Compound	Symmetry	Functional	Remark	Result	experiment
wolframite InTaO4	P2/c	r2SCAN	without LO-TO splitting	highest phonon wavenumber at q = 0 (without LO–TO splitting) 821 1/cm	highest zone-centre phonon 829 cm⁻¹ (powder, Raman scattering)
cubic In1 Nb1 Rh2	Fm-3m	r2SCAN	-	magnetization M 0.3 μB/atom	-
orthorhombic Na1 Ni2 S2	Amm2	r2SCAN+rVV10	-	enthalpy of formation -0.6 eV atom⁻¹	-
tetragonal As1 H1 Pa1 Ti1	P4/nmm	r2SCAN	-	atomic volume 16 Å³ per atom	-
Na2Be2Si3O9	Pnma	r2SCAN	-	ρ 2.57 g/cm^3; signed distance to the hull of all other phases (positive above) 5 meV atom⁻¹; cohesive energy 5.95 eV atom⁻¹	-
monoclinic Li2 Pd1 Sb2	P2_1/c	r2SCAN+rVV10	-	bulk elastic modulus 52 GPa	-
hexagonal Be2 Co3 Hf1	P6/mmm	r2SCAN	the magnetic order is undecided	site magnetic moment (max.) 1.15 μ_B; magnetization 0.00 T; magnitude of the spin polarization at the Fermi level 0.0 %; lowest energy among non-FM spin configurations, referenced to FM -3 meV per magnetic atom	-
LaReN3	Pm-3m	r2SCAN	-	ρ 9.90 g/cm^3; signed distance to the hull of all other phases (positive above) -76 meV atom⁻¹; N(E_F) 0.20 per eV per atom	-
zinc-blende CuCl	F-43m	r2SCAN	-	ρ 4.28 g/cm^3; cohesive energy 3.15 eV atom⁻¹	density 4.14 g/cm³ (cubic, 298 K), cohesive energy 596 kJ/mol (heats of formation)
orthorhombic F7 K7 Ni4 S2	Cmmm	r2SCAN	the magnetic order is undecided	site magnetic moment (max.) 0.45 μ_B; magnetization 0.05 T; magnitude of the spin polarization at the Fermi level 10 %; lowest energy among non-FM spin configurations, referenced to FM 0.0 meV per magnetic atom	-
rhombohedral Ni3 O6 U1	R-3	r2SCAN+rVV10	-	magnetization M 0.0 μB/atom	-
rhombohedral N1 O2 Si1	R3	r2SCAN, an upper bound	-	ferroelectric double-well depth 1.7 meV atom⁻¹; barrier height ΔE for switching the polarization from +P to −P 1.7 meV atom⁻¹	-
orthorhombic Co1 Ge1 H2 O4	Fdd2	r2SCAN+U	-	ρ 5.20 g/cm^3; signed distance to the hull of all other phases (positive above) 20 meV atom⁻¹	-
rhombohedral Se2 Tl1 Y1	R-3m	HSE06	-	theoretical band gap 1.8 eV	-
tetragonal Cu1 Na1 Se1	P4/nmm	HSEsol	-	theoretical band gap 1.2 eV	-
trigonal Nb1 O6 Os1 Sr1	P312	r2SCAN	-	magnetization M 0.0 μB/atom	-
Ba3Fe4Ni2As6	C2/m	r2SCAN	-	atomic volume 21 Å³ per atom	-
KWOF5	I4mm	r2SCAN+rVV10	-	enthalpy of formation -2.9 eV atom⁻¹	-
orthorhombic Eu3 F5 H1	Amm2	r2SCAN	-	site magnetic moment (max.) 6.74 μ_B; magnetization 1.87 T; lowest energy among non-FM spin configurations, referenced to FM 3 meV per magnetic atom	-
monoclinic Fe1 O4 P1	Cc	PBE	-	atomic volume 18 Å³ per atom	Fe1 O4 P1 (P3121): volume 13.73 Å³/atom (diffraction)
triclinic Mn1 O3 V1	P-1	r2SCAN	-	ρ 4.91 g/cm^3	-
VO(OH)	P21/c	r2SCAN+rVV10	the magnetic order is undecided	magnetization M 0.5 μB/atom	-
Fe2Se3S	P21	r2SCAN	-	shear modulus 114 GPa; Young's modulus 264 GPa	-
hexagonal B2 Ir3 Zr1	P6/mmm	r2SCAN	-	enthalpy of formation -0.6 eV atom⁻¹	-